Computed values

Ag₃Cd₂Eu in Cmmm; DFT-PBEsol; enthalpy of formation: -0.22 eV per atom
AlGaAsSb in R3m; DFT-PBE; enthalpy of formation: -0.23 eV per atom
InPN₂ in P3m1; DFT-PBEsol; enthalpy of formation: 0.21 eV per atom
ZrZn in Pm-3m; optB86b-vdW; enthalpy of formation: -0.30 eV per atom
YTaO₄ (yttrium orthotantalate) in I4̄m2; DFT-PBE; enthalpy of formation: -3.20 eV per atom [experiment: YTaO4 (M' monoclinic, P2/c): formation enthalpy = -2067 kJ/mol (powder, 298 K, oxide melt solution calorimetry with literature oxide enthalpies)]
FeLiSi₂ in Cmcm; DFT (LDA); enthalpy of formation: -0.23 eV per atom
MgAg2SnSe4 in C2/m; DFT-PBE; enthalpy of formation: -0.44 eV per atom
InBi₂SbSe₆, freestanding sheet; PET-OMAD-S (machine-learned potential); enthalpy of formation: -0.36 eV per atom
Ag₇Ni in Cmmm; PET-OMat-S (machine-learned potential); enthalpy of formation: 0.09 eV per atom
MgTi₂O₅ (magnesium dititanate) in Pmmn; MACE-MPA-0 (machine-learned potential); enthalpy of formation: -3.02 eV per atom [experiment: MgTi2O5 (Cmcm): formation enthalpy = -3.251 eV/atom (298 K, NIST-JANAF thermochemical tables)]
NbW₃S₈ in P6̄m2; PBE+D3(BJ); enthalpy of formation: -0.99 eV per atom
Ta₂LaNaO₇ in P4/mmm; DFT-PBEsol; enthalpy of formation: -2.93 eV per atom
rhombohedral bismuth iron oxide; revPBE (remark: not the ground state; doubtful); enthalpy of formation: -1.10 eV per atom
MoWTaC₃ in R3; DFT-PBEsol; enthalpy of formation: -0.23 eV per atom
Nb₄HfC₂N₃ in R3m; PET-MAD-S 1.6 (machine-learned potential); enthalpy of formation: -1.13 eV per atom
HfZr2SiO8 in Amm2; DFT-PBEsol; enthalpy of formation: -3.14 eV per atom
FeRuSc₂O₆ in C2/m; DFT (r2SCAN); enthalpy of formation: -2.05 eV per atom
cubic perovskite MoNaO₃; DFT-PBE (remark: doubtful: it includes the strain energy of another functional's geometry); enthalpy of formation: -2.01 eV per atom
Al₂Ga in I4/mmm; DFT-PBE; enthalpy of formation: 0.02 eV per atom
W₄S₃Se₅ in P3m1, 10% unlike-species pairs, P3m1 ordering; PBE+D3(BJ); enthalpy of formation: -0.69 eV per atom
Cu₄CdO₅ in I4̄m2; DFT (r2SCAN); enthalpy of formation: -0.65 eV per atom
Pb₂SSe in R3̄m; DFT (LDA); enthalpy of formation: -0.56 eV per atom
Pd₄GeSi in C2/m; DFT-PBEsol; enthalpy of formation: -0.56 eV per atom
Cu₃Ge (tricopper germanide) in Pm3̄m; DFT (LDA); enthalpy of formation: -0.01 eV per atom
HfZrCN in R3m; DFT (r2SCAN) (remark: doubtful: it includes the strain energy of another functional's geometry); enthalpy of formation: -1.62 eV per atom
CrTe₂ (chromium ditelluride) in Pa3̄; rSCAN (remark: doubtful: it includes the strain energy of another functional's geometry); enthalpy of formation: -0.28 eV per atom
CuS (copper(II) sulphide) in Fm3̄m; DFT (r2SCAN) (remark: doubtful: it includes the strain energy of another functional's geometry); enthalpy of formation: -0.18 eV per atom [experiment: CuS (P63/mmc): formation enthalpy = -53.1 kJ/mol (298 K)]
GaInSc₂O₆ in P6̄m2; DFT-PBEsol; enthalpy of formation: -2.63 eV per atom
In₂AuNi in C2/m; PET-OMat-S (machine-learned potential); enthalpy of formation: -0.15 eV per atom
MgCdHg8Se10 in P3m1; DFT-PBEsol; enthalpy of formation: -0.33 eV per atom
TiBi₂ScO₆ in R3; RPBE (remark: doubtful: it includes the strain energy of another functional's geometry); enthalpy of formation: -2.03 eV per atom
Mg₄CdO₅ in I4̄m2; DFT (r2SCAN); enthalpy of formation: -2.54 eV per atom